r²SCAN+rVV10 predicts that Au₃Ni₅ (I4̄m2) (non-spin-polarized) has a near-Fermi-level density of states (DOS, window half-width ≈ 0.4 eV) of 1.836 states/eV per atom and a total energy minus that of the run with ferromagnetic starting moments of 69.61 meV per Ni atom.

rev-vdW-DF2 gives OsO4 (I-42m) (at 1 GPa) (remark: doubtful) an orientationally averaged effective hole mass (harmonic average) of 4.078 m_0.

r²SCAN0 predicts that copper germanium selenide (Cc) (+3.6% shear, axes [100] and [010]) has a theoretical lowest direct bandgap of 1.236 eV. In experiments on unstrained Cu2GeSe3 (Cc), the band gap is 0.81 eV (300 K, optical absorption edge).

rVV10 gives C₁₅H₁₀O₂ (P1̄) (pressurized to 1.5 GPa) a mean atomic volume of 8.6 Å3/atom. In experiments on C15H10O2 (P-1) at ambient pressure, the volume is 9.78 Å³/atom (296 K, diffraction).

PET-OMat-S (machine-learned potential) predicts that PdNiAu₆ (I4/mmm) (remark: without LO-TO splitting) has a highest Γ-point phonon frequency of 186 cm⁻¹.

PBEsol predicts that Ag₂ScGaS₄ (I4̄2m) has a Hill shear modulus of 10.84 GPa, a modulus of elasticity (Hill average) of 30.93 GPa, an elastic constant C11 of 82.38 GPa, an elastic constant C12 of 74.15 GPa and an elastic constant C13 of 61.56 GPa.

TASK gives LaGaN2 (P3121) (-1.2% uniaxial strain along [0001]) a conduction-band effective mass of 1.29 m_0.

r²SCAN+rVV10 predicts that Hf₃SnSe₇Te (P3m1) (under biaxial strain of +1.6% in the (0001) plane) has an E(ε) − E(0) of 5.252 meV atom⁻¹ and an average in-plane stress (σ_xx + σ_yy)/2 (tensile > 0) of 1.975 GPa.

LDA predicts that MgZnO₂ (Pmn2₁) has an energy per atom referenced to the Pm atomic arrangement of 0.581 meV atom⁻¹.

r2SCAN predicts that FeZr₂Ga₂ (P4/mbm) has a magnetization M of 0.33 μ_B/atom.

PBEsol predicts that Ta₅Nb₄ (I4/mmm) (under uniaxial strain of -1.5% in the [001] direction) has a near-Fermi-level density of states (DOS, window half-width ≈ 0.2 eV) of 1.351 states/eV per atom, an E(ε) − E(0) of 1.961 meV atom⁻¹ and a uniaxial normal stress (compression negative) of -2.346 GPa.

r2SCAN predicts that TiRuPt₂Si₅ (P3m1) (under uniaxial strain of -0.75% in the [0001] direction) has a mean atomic volume of 15.9 Å3/atom.

PBEsol predicts that cubic K2TeBr6 (Fm-3m) (-3% uniaxial strain along [001]) has a conduction-band effective mass of 0.34 m_0.

MACE-MPA-0 (machine-learned potential) predicts that Pb₂HgSSe₂ (Cmc2₁) has a mean atomic volume of 29.2 Å3/atom.

r2SCAN predicts that HgSnBi2 (P4/mmm) (remark: doubtful) has a near-Fermi-level density of states (DOS, window half-width ≈ 0.2 eV) of 0.490 states/eV per atom and a mean magnitude of the group velocity on the Fermi surface of 8.409 10⁵ m/s.

LDA predicts that Cs₂TaBr₆ (Fm3̄m) has an E_form of -1.66 eV per atom.

DD-RSH-CAM gives C₁₁H₂₄Cl₆Tl₂Te₂ (P1̄) a theoretical lowest direct bandgap of 5.011 eV.

PBEsol predicts that PbVS₃ (Cmc2₁) (magnetic ordering: ferromagnetic) has a mean atomic volume of 22.5 Å3/atom.

LAK gives Mg₂ZrMnN₄ (P2/m) (constrained to the Mg₂ZrTiN₄ lattice) a maximum site-projected spin moment of 3.077 μB.

r2SCAN predicts that LaGaH₄F₂ (I4/mmm) (constrained to the LuGaH₄F₂ lattice) has a conduction-band effective mass of 0.77 m_0.

PBEsol gives MnFe₄Pt₃Co₄ (Pmmm) (remark: doubtful: it relaxed to a cell whose proportions differ from the given one's by over 8%; without LO-TO splitting) a highest Γ-point phonon frequency of 280 cm⁻¹.

MACE-MPA-0 (machine-learned potential) predicts that ZnPbSn2O6 (R3) has a lowest optical phonon frequency at Γ (imaginary shown as negative) of 67.31 cm⁻¹.

PBEsol gives Ta₂Mo₅ (C2/m) (constrained to the V₂Mo₅ lattice) a theoretical band gap E_g of 0.00 eV.

HSE06+BSE predicts that CuAlC4N4 (P-43m) has a binding energy E_b of the lowest-energy direct exciton of 1.749 eV, a spectral position of the lowest-energy bright exciton of 2.873 eV and a RI at 589 nm (incl. excitons) of 1.924.